Simulation summary

DFT (PBEsol) gives the Ge(O) defect in Ba1 O4 W1 (C2/c, monoclinic) (1 of 16 replaced) a calculated largest energy gap near the Fermi level of 1.450 eV and a calculated ε(lowest unoccupied) − ε(highest occupied) of 0.960 eV.
r2SCAN+rVV10 gives the P(Te) defect (7-fold site) in Sc7 Si2 Te2 (Imm2, orthorhombic) (1 of 6 replaced) a substitution energy E_sub of -0.3 eV.
DFT (r2SCAN) predicts that the (001) face of Cu1 Ge2 Hf2 (C2/m, monoclinic) (8.6 Å thick film) has a ⟨d_NN⟩ of 2.546 Å, a slab thickness d between the centres of the outermost atoms of 6.959 Å and a minimum interatomic distance of 2.366 Å.
DFT (r2SCAN) gives the (10-10) face of Mg5 Zn1 (R32, rhombohedral) (9.2 Å thick film) a ⟨d_NN⟩ of 2.865 Å, a slab thickness d between the centres of the outermost atoms of 8.095 Å and a minimum interatomic distance of 2.712 Å.
PBEsol+SOC gives the (110) face of H6 K3 Re1 (Fm-3m, cubic) (6.0 Å thick film) a magnetization M of 0.2 μ_B/atom.
MACE-MPA-0 (machine-learned potential) gives the Cd(Ag) defect (next to 10 Ag) in Ag5 Sc1 (P4/mmm, tetragonal) (1 of 20 replaced) a substitution energy E_sub of -0.2 eV.
DFT (r2SCAN) predicts that Ag2 S2 Se1 Te1 Y2 (P1, triclinic) has an incompressibility of 62 GPa.
hybrid DFT (HSE06) predicts that the V(Zn)× defect (site 3 of 3) in Hg1 Mg2 S6 Zn3 (Cm, monoclinic) (supercell of 36 atoms) has a mean outward displacement of first-shell atoms from the defect site of -0.231 Å and a maximum displacement of a host atom from its unrelaxed position of 1.057 Å.
DFT (PBEsol) predicts that Ba2CoWO6 (Fm-3m) has a unit-cell parameter a of 8.021 Å. Experimentally, it has a = 8.106 Å (cubic double perovskite, rock-salt ordered, 300 K, neutron powder diffraction).
DFT (PBEsol) gives the (100) face of N3 Ti4 (I4/mmm, tetragonal) (10.4 Å thick film) a surface energy of 1.7 J m-2.
DFT (r2SCAN) gives the Ti(i)× defect in Hf2 N3 Ti2 (P-1, triclinic) (supercell size: 35 atoms, reference: pure elements) a ΔE_f of 6.2 eV.
PBEsol+DMFT predicts that Sc2MnS4 (I41/amd) (remark: not the ground state) has a largest paramagnetic-state d-shell local moment at long times of 4.700 μ_B and a highest instantaneous on-site magnetic moment of the d electrons of 4.732 μ_B.
DFT (LDA) gives the Ti(Si) defect in Si (Ia-3, cubic) (1 of 64 replaced) (remark: doubtful: it includes the strain energy of another functional's geometry) a substitution energy E_sub of 0.8 eV.
PET-OMat-S (machine-learned potential) gives TiCo2Al2 (I4mm) a lowest zone-center optical phonon frequency (negative if imaginary) of 154.1 cm^-1.
DFT (LDA) gives Mo2 N3 Nb1 (P6322, hexagonal) (remark: doubtful: it includes the strain energy of another functional's geometry) a ΔE_f of -1.3 eV per atom.
hybrid DFT (HSE06) gives Ag1 S2 Sb1 (Pnma, orthorhombic) a V/N of 24 A^3/atom. In experiments on Ag1 S2 Sb1 (C2/c), the volume is 23.17 Å³/atom (diffraction).